First-principles data

TiIrGa5 (P4/mmm) by DFT-HSE06 → calculated Eg 0.00 eV
tetragonal RuNiAgAl₂ (I4mm), ε_biax = +1.5% in the (001) plane by DFT-HSE06 → average DOS within approximately ±0.2 eV of the Fermi level 0.252 states/eV per atom
tetragonal TiNiSi₄ (P4/mmm), ε_biax = -1.6% in the (100) plane by DFT-PBEsol → volume per atom 14.2 A^3/atom
BiSeO (I4/mmm), -1% uniaxial strain along [001] by SCAN+rVV10 → volume per atom 20.3 A^3/atom
tetragonal Ta₄Nb₄NiPd₃ (I4mm) by DFT-PBEsol → crystallographic density Dx 12.56 g cm⁻³, average nearest-neighbor distance 2.706 Å, unit cell dimension a 4.607 Å, c 18.36 Å, average bond length from Pd to its 14 closest atoms 2.907 Å, average bond length from Ni to its 14 closest atoms 2.895 Å
orthorhombic Al₃PSb₂ (Imm2), +4.5% biaxial strain in (001), no Poisson relaxation by DFT-PBEsol → strain energy 41.41 meV/atom, average of the two in-plane principal stresses (tension taken as positive) 5.195 GPa
rhombohedral YScIn₂N₄ (R3̄m), external pressure of 15 GPa by evGW0@r²SCAN → calculated Eg 2.97 eV
monoclinic Hg₃In₃As₂PSe₃ (Cm) by N12 → ΔHf -0.19 eV/atom
CdZnPb2SbP3 (P1), at 8 GPa by r²SCAN+SOC → average DOS within approximately ±0.2 eV of the Fermi level 0.017 states/eV per atom
orthorhombic Be₂HgZnTe₄ (Pmm2) by N12 → ΔHf -0.21 eV/atom
Cs2NaAuO (P4/mmm) by DFT-HSE06 → crystallographic density Dx 5.051 g cm⁻³, average nearest-neighbor distance 2.862 Å, unit cell dimension a 6.086 Å, c 4.453 Å, mean Cs-site bond distance (CN = 2) 3.043 Å
VMo5Al2 (P-4m2) by DFT-PBEsol → lowest zone-center optical phonon frequency (negative if imaginary) 161.0 cm⁻¹, phonon-limited basal-plane resistivity at 300 K 26.13 uOhm cm, phonon-limited resistivity along the c axis at 300 K 27.07 uOhm cm, λ 0.258, electron mean free path λ (300 K) 8.707 nm
triclinic Sr₄AsP₁₁ (P1) by DFT-PBEsol → bulk modulus K 41 GPa
orthorhombic NiCu₃ (Pmmm) by BLYP (remark: doubtful: it includes the strain energy of another functional's geometry) → ΔHf 0.07 eV/atom
hexagonal cuprous cyanide (CuCN) (P6mm) by rev-vdW-DF2 → volume per atom 15.7 A^3/atom
scheelite-type LuVO4 (I41/a), +2.4% biaxial strain in the (110) plane by DFT-HSE06 → calculated Eg 4.06 eV [experimental value: unstrained LuVO4 (I41/amd): band gap = 3.76 eV (optical absorption)]
monoclinic ScAgS₂ (C2) by DFT-PBEsol (remark: doubtful) → electron effective mass m* 0.73 m0
Ga3AlP4 (P-4m2), +0.75% biaxial strain in the (001) plane by DFT-PBEsol → volume per atom 20.3 A^3/atom
tetragonal Hg₅S₃Te₂ (I4̄m2) by HISS → calculated direct band gap 0.169 eV
tetragonal TiRh₂Ge (I4/mmm) by DFT-r2SCAN → volume per atom 14.1 A^3/atom
monoclinic Nb₂TiMo (C2/m) by DFT (LDA) → average DOS within approximately ±0.2 eV of the Fermi level 1.263 states/eV per atom, mean carrier speed at the Fermi energy 4.492 10⁵ m/s
B1 zinc(II) oxide by DFT (LDA) → maximum phonon frequency at Γ (simulation cell) 505.8 cm⁻¹
tetragonal Cs₂HgTe₂ (I4/mmm) by DFT (LDA) → volume per atom 49.7 A^3/atom
Cr6AlGe (Pm-3), on the lattice of Mo6AlGe by DFT-r2SCAN → calculated Eg 0.00 eV
tetragonal ZrPd₂Cu (I4/mmm) by MACE-MPA-0 (machine-learned potential) → C44 83.10 GPa, ν_VRH 0.330, aggregate compressional wave velocity VP 5.040 km/s, transverse elastic wave velocity in the polycrystal 2.542 km/s, elastic-constant Debye temperature TD 336.9 K
tetragonal CoNi₅ (P4/mmm), +1.6% [110] uniaxial strain, lateral dimensions fixed by DFT-PBEsol → net magnetic moment μ 0.79 μ_B/atom
tetragonal La₂MgZnN (P4/mmm), external pressure of 4.5 GPa by DFT (LDA) → lowest zone-center optical phonon frequency (negative if imaginary) 47.29 cm⁻¹
tetragonal Ta₅Nb (P4/mmm) by WC → average DOS within approximately ±0.2 eV of the Fermi level 1.417 states/eV per atom
rutile-type ruthenium(IV) oxide, applied [110]–[001] shear of +3.6% by DFT-PBEsol (remark: doubtful: the average over energy may be far from the value at the Fermi level itself, and can even change the other way) → average DOS within approximately ±0.2 eV of the Fermi level 0.586 states/eV per atom
tetragonal YGaSi₂ (P4/mmm), constrained to the YGaAl₂ lattice by r²SCAN+rVV10 → average DOS within approximately ±0.2 eV of the Fermi level 0.356 states/eV per atom
monoclinic GaPS₂Se₂ (C2) by B1WC → calculated direct band gap 3.074 eV
Ruddlesden-Popper strontium orthotitanate, ε_biax = +1% in the (110) plane by DFT-PBEsol → calculated direct band gap 2.131 eV